PBEsol gives In$_{4}$PAsSb$_{2}$ [No. 160] (remark: doubtful; metallic, and in good metals electrons carry most of the heat; the lattice part leaves out scattering by electrons, so may be too high) a lattice contribution to the c-axis thermal conductivity at 300 K of 5.433 W m⁻¹ K⁻¹. PBEsol predicts that 2H-YCuO$_{2}$ [No. 194] (remark: doubtful) has a lattice contribution to the c-axis thermal conductivity at 300 K of 19.57 W m⁻¹ K⁻¹. r2SCAN predicts that TiSiC$_{2}$ [No. 115] (under 5 GPa) (remark: doubtful: two programs disagree under PBEsol) has a lattice contribution to the c-axis thermal conductivity at 300 K of 63.97 W m⁻¹ K⁻¹. PBEsol predicts that AlBN$_{2}$ [No. 160] (remark: doubtful) has a lattice contribution to the c-axis thermal conductivity at 300 K of 39.70 W m⁻¹ K⁻¹. PBEsol predicts that AgCu$_{2}$AsSe$_{4}$ [No. 121] (remark: doubtful) has a lattice contribution to the c-axis thermal conductivity at 300 K of 1.166 W m⁻¹ K⁻¹. rVV10 gives WSe$_{2}$ [No. 186] (remark: doubtful: the k-mesh, or the interpolation on it, may be too coarse) a lattice contribution to the c-axis thermal conductivity at 300 K of 1.220 W m⁻¹ K⁻¹. In the lab, WSe2 (phase not stated) shows a thermal conductivity of 0.05 W/(m K) (along c, record low value, not typical of bulk crystal). r2SCAN predicts that MgZn$_{3}$O$_{4}$ [No. 160] (remark: doubtful) has a lattice contribution to the c-axis thermal conductivity at 300 K of 24.50 W m⁻¹ K⁻¹. rev-vdW-DF2 predicts that alpha-PtO$_{2}$ [No. 186] ((0001)-plane biaxial strain: +1%) (remark: doubtful) has a lattice contribution to the c-axis thermal conductivity at 300 K of 3.590 W m⁻¹ K⁻¹. r2SCAN predicts that MgHg$_{2}$ZnS$_{4}$ [No. 156] (remark: doubtful) has a lattice contribution to the c-axis thermal conductivity at 300 K of 0.508 W m⁻¹ K⁻¹. PBEsol predicts that In2AlP2Sb [P3m1] (remark: doubtful) has a lattice contribution to the c-axis thermal conductivity at 300 K of 24.14 W m⁻¹ K⁻¹. r2SCAN+rVV10 predicts that 2H-MoTe2 [P63/mmc] (+2% uniaxial strain along [11-20]) (remark: doubtful: two programs disagree under rev-vdW-DF2) has a lattice contribution to the c-axis thermal conductivity at 300 K of 2.266 W m⁻¹ K⁻¹. Experiment gives unstrained MoTe2 (P63/mmc) a thermal conductivity of 2.5 W/(m K) (single crystal, along c, 300 K, TDTR). PBEsol gives BeZnSeTe [R3m] (remark: doubtful) a lattice contribution to the c-axis thermal conductivity at 300 K of 17.67 W m⁻¹ K⁻¹.